LaF3 (space group Pmmn) by PBE0-1/3 => theoretical bandgap energy 11.28 eV [experiment: LaF3 (P-3c1): band gap 10.0 eV (approximate value)]
C32H22O2 (space group P21/c), under an applied pressure of 2 GPa by r2SCAN+D3(BJ) => mean atomic volume 8.3 Å3/atom [experiment: C32H22O2 (P21/c) at ambient pressure: volume 9.72 Å³/atom (93 K, diffraction)]